Calculated properties

monoclinic SiSeS [P21/c], (100) face
functional: DD-RSH-CAM, as a correction to r2SCAN+rVV10
electron affinity by DD-RSH-CAM: 2.91 eV
ionisation energy by DD-RSH-CAM at the most stable face: 7.12 eV

monoclinic KSn2Se4 [Cm]
functional: DD-r2SCANH with spin-orbit coupling
excess of the least direct gap over the band gap by DD-r2SCANH: 0.18 eV

Sr2CrWO6 [C2/m]
functional: r2SCANh
calculated band gap: 0.0 eV

orthorhombic LaNi4Si [Cmmm], (221) face, without spin polarization
functional: LDA
surface energy: 1.9 J/m2

monoclinic N2S3O2 [C2/c]
functional: the study of doping limits (r2SCAN+rVV10, against HSE06's band edges)
p-type doping limit above the valence-band top: -0.23 eV

tetragonal Sr2AlCrAsO3 [P4/nmm]
functional: r2SCAN
largest atomic moment: 2.83 μB
magnetisation: 0.00 T
size of the spin polarisation at Fermi level: 0.00 %
lead of parallel spins over the best other order: -431 meV per magnetic atom

monoclinic Pd13Ga5 [C2/m]
functional: r2SCAN
formation energy: -0.6 eV/atom

orthorhombic MgGa2SiN4 [Pmn21]
functional: r2SCAN
density: 4.69 g/cm³
energy above competing phases: 6 meV/atom
cohesive energy: 4.91 eV/atom

ε-bismuth oxide, Na at an interstitial site (Na_i)
functional: r2SCAN, against HSE06's band edges
defect's donor level, below the conduction-band bottom: 0.24 eV
defect's deepest level, from the nearer band edge: 0.24 eV

tetragonal Ni3Pt4Ga [I4/mmm], (114) face
functional: r2SCAN
work function: 5.0 eV

α-tin monosulfide [Pnma]
functional: HSE06
calculated band gap: 1.1 eV
experiment: band gap = 1.01 eV (powder, diffuse reflectance spectroscopy)

tetragonal CuHg2InSe4 [I-42m]
functional: r2SCAN+rVV10
formation energy: -0.4 eV/atom

tetragonal Ba3InN [P4/mbm], neutral N monovacancy (V_N), under nitrogen-rich conditions
functional: r2SCAN
formation energy: -0.7 eV

NaLiAu2Ge2 [Pmn21]
functional: r2SCAN
calculated band gap: 0.0 eV

InSbSe [Pbam], neutral In vacancy, In-rich
functional: r2SCAN+rVV10
formation energy: 2.1 eV

orthorhombic Co2Ir [Cmcm], (001) face
functional: r2SCAN+rVV10
surface energy: 2.5 J/m2

CaY2O4 [Fd-3m]
functional: HSE06
calculated band gap: 5.8 eV

monoclinic Ca2LaRuO6 [Pc]
functional: r2SCAN
formation energy: -2.7 eV/atom

delta′-strontium metasilicate [P21/c], Cr at the Si position (Cr_Si)
functional: r2SCAN, against HSE06's band edges
defect's donor level, below the conduction-band bottom: 4.39 eV
defect's acceptor level, above the valence-band top: 4.17 eV
defect's deepest level, from the nearer band edge: 2.34 eV

orthorhombic K2CuNbSe4 [Fddd]
functional: HSE06
calculated least direct gap: 2.70 eV
calculated band gap with spin-orbit coupling: 2.49 eV

Zn4SeS3 [R3m], interstitial Na
functional: a hydrogen-like model (on r2SCAN's band mass)
remark: a hydrogen-like estimate
defect's donor level, below the conduction-band bottom: 0.03 eV
defect's deepest level, from the nearer band edge: 0.03 eV

monoclinic BaYF5 [C2/c]
functional: r2SCAN
volume: 15 Å³/atom

tetragonal Ra2AgScO4 [P4/mmm]
functional: r2SCAN
formation energy: -2.6 eV/atom

TiS2 [R-3m]
functional: rev-vdW-DF2
magnetic moment: 0.0 μB/atom

monoclinic Ca6Pt5 [C2/m], (201) face
functional: r2SCAN
surface energy: 0.7 J/m2

monoclinic CuNb4Te2Se6 [C2/m]
functional: r2SCAN
magnetic moment: 0.0 μB/atom

orthorhombic CePtSi2 [Cmcm]
functional: r2SCAN
density: 8.54 g/cm³
energy above competing phases: -20 meV/atom
cohesive energy: 5.82 eV/atom
states at Fermi level: 0.65 per eV per atom

SrGd2O4 [Pnma], interstitial Ag
functional: r2SCAN
volume that one added Ag atom takes up: 28.7 Å³
change of the cell's net moment with one Ag atom added: 1 μB

hexagonal NdMgGa [P-62m]
functional: r2SCAN
shear modulus: 44 GPa
Young's modulus: 106 GPa

monoclinic Ca5Rh2 [C2/c]
functional: r2SCAN
volume: 28 Å³/atom

ScAlCO [R-3m]
functional: r2SCAN
remark: no self-trapped carrier was found
hole self-trapping energy: 0.00 eV

monoclinic Mn3Ge5Br16 [Cm], (10-1) face
functional: r2SCAN
surface energy: 0.1 J/m2